{"compound": "NaBi2Sb3O11", "space_group": "Pn-3", "method": "r2SCAN", "magnetization M [Bohr magnetons per atom]": 0.00}
{"compound": "BiThNSe2", "space_group": "P4/nmm", "method": "HSE06", "calculated VBM–CBM gap [eV]": 0.90}
{"compound": "CdTe2", "space_group": "Pa-3", "observed": "CdTe2 (Pa-3): band gap = 1.08 eV (film, indirect gap)", "method": "HSE06", "calculated VBM–CBM gap [eV]": 1.07}
{"compound": "Li5AgIn4Al2Te12", "space_group": "I-4", "method": "r2SCAN with the gap of HSE06, with independent particles", "k (film, λ = 248 nm)": 1.56, "refractive index n of the film at 248 nm": 2.80}
{"compound": "thiogallate-type CdAl2S4", "method": "r2SCAN", "percentage of the positive CTE contribution offset by negative-Grüneisen modes at 300 K (r2SCAN) [%]": 3, "mean linear thermal expansion coefficient at 300 K within the full quasi-harmonic approximation (r2SCAN) [10⁻⁶/K]": 6.7}
{"compound": "LiSi11B6", "space_group": "Pmna", "method": "r2SCAN", "cell volume per atom [Å³ per atom]": 15.2}
{"compound": "Ti3Zn4Al5", "space_group": "Pmmm", "method": "PBEsol", "cell volume per atom [Å³ per atom]": 14.8}
{"compound": "Ag2ZnSiTe4", "space_group": "I-4", "method": "r2SCAN", "cell volume per atom [Å³ per atom]": 29.9}